Calculated properties

crystal  space group  case  theory  result  experiment
Be2Zn3S4Se  I-4m2, #119  [100]–[001] shear strain: +1.2%  GW (G0W0 from r2SCAN)  calculated direct gap Eg,dir 4.248 eV  -
BaO3  Aea2, #41  under 5 GPa pressure  AM05  calculated direct gap Eg,dir 2.695 eV  -
Nb3B4  Immm, #71  -  r2SCAN  atomic volume 10.5 Å3/atom  volume 10.97 Å³/atom (diffraction)
BaMg4Ga2Si  P4/mmm, #123  -  PBEsol  electronic DOS in a window of about ±0.2 eV centered on the Fermi energy 0.337 states/eV per atom  -